DFT results

## SnIr₂Ba₂Si (#99), Ge(Sn) defect, 1 in 4
HISS results
remark: doubtful: it relaxed to a cell whose proportions differ from the given one's by over 8%
density of states within about 0.4 eV of the Fermi level: 0.482 states/eV per atom

## Sn₃Pd₂RhYLa₂(010) surface (#38), 6.5 Å film
r²SCAN results
density of states within about 0.2 eV of the Fermi level: 0.685 states/eV per atom

## PtGdSi, (110)-oriented film, about 7 Å thick, with Ni for the outermost Pt
r²SCAN results
net magnetic moment: 2.46 μB/atom

## CuAsSe2 (Pnma), sheet, 2 layers
HSE12s+SOC results
electron affinity: 4.48 eV

## VHfNbC3 (P3m1)
GGA-PBEsol results
density of states within about 0.2 eV of the Fermi level: 0.303 states/eV per atom
shear modulus (Hill average): 210.9 GPa
Young's modulus (Hill average): 510.1 GPa
elastic constant C11: 559.2 GPa
elastic constant C12: 151.1 GPa
elastic constant C13: 165.9 GPa

## HfNAt (#59)
rVV10 results
bulk modulus: 46 GPa

## RuIr4 (I4/m), (100) surface, 12.1 Å film
HSE results
remark: doubtful: it includes the strain energy of another functional's geometry
surface energy: 3.78 J/m2

## La₅Se₄S(100) surface (#139), 6.3 Å film
TASK results
work function: 1.31 eV

## Ga₂Zn₂YSr (#12), Ta(Sr) defect, 1 in 4
WC results
remark: doubtful: it includes the strain energy of another functional's geometry
substitution energy: 3.08 eV

## Ga₂AgSc₈ (#12), neutral V(Sc) defect (13-fold site), 33-atom cell
GGA-PBEsol results
remark: doubtful: a label or description may not fit the structure that was computed
mean outward shift of the defect site's first shell of neighbours: -0.186 Å

## K2AgAuS2 (C2/m)
PET-OMat-S+D3(BJ) (machine-learned potential) results
volume: 25.9 Å³/atom

## SnNiMn(110) surface (#216), 4.1 Å film
r²SCAN results
mean distance to the nearest neighbour: 2.425 Å
distance between the film's outermost nuclei: 2.231 Å
shortest distance between two atoms: 2.382 Å

## Al₂RuNb (#123)
PET-OMAD-S (machine-learned potential) results
formation energy: -0.46 eV/atom

## TiTa3W2N6 (P3m1), P substituting for N (site 4 of 6), 5.56% P
GGA-PBEsol results
density of states within about 0.4 eV of the Fermi level: 0.358 states/eV per atom
spin polarisation near the Fermi level: -1.12 %
net spin moment of the cell: 0.211 μB
largest spin moment on one atom: 0.031 μB

## BiSn₂Ag(001) surface (#63), 12.8 Å film
HSE results
remark: doubtful: it includes the strain energy of another functional's geometry
surface energy: 0.55 J/m2

## ZnHg₂Mg₃Te₆ (#156), neutral V(Mg) defect (site 3 of 3), 36-atom cell
r²SCAN results
remark: doubtful: the moment doesn't fit the electron count, so bands are partly filled on this k-mesh
net spin moment of the cell: 1.585 μB
largest spin moment on one atom: 0.219 μB

## ReRb₂Cl₆(111) surface (#225), 11.5 Å film
HSE results
remark: not the ground state
ionization energy: 6.54 eV

## B20 CoSi, Be(Si) defect, 6.25% Be
r²SCAN results
lattice constant a: 4.377 Å
mean distance from the doped site to its 13 nearest neighbours: 2.502 Å
change in volume per atom: -0.386 %

## Co (#191)
TASK results
net magnetic moment: 1.80 μB/atom
experimental value: Co (close-packed): saturation moment per atom = 1.7 μB

## MnCsAs (#129), Sb(Mn) defect, 1 in 8
GGA-PBEsol results
remark: doubtful: the cell's symmetry or starting geometry may have kept it from a lower structure
density of states within about 0.4 eV of the Fermi level: 0.453 states/eV per atom
spin polarisation near the Fermi level: -23.06 %
net spin moment of the cell: 5.36 μB

## sulphotsumoite (Bi₃Te₂S)
r2SCAN+rVV10 results
lattice constant a: 4.324 Å
lattice constant c: 23.85 Å
experimental value: a = 4.316, c = 23.43 Å (X-ray diffraction)

## Ca₆S₅ (#12), neutral V(S) defect (site 2 of 3), 33-atom cell
HSE results
calculated widest gap near the Fermi level: 1.991 eV
calculated gap between filled and empty levels: 0.736 eV

## TiPt6Ga (P4/mmm), neutral Pt vacancy (next to 8 Pt and 4 Ti), 32-atom cell, from the pure elements
r2SCAN+SOC results
remark: doubtful
formation energy: 1.81 eV

## Li₉Sb₂As (#71)
GGA-PBEsol results
formation energy: -0.67 eV/atom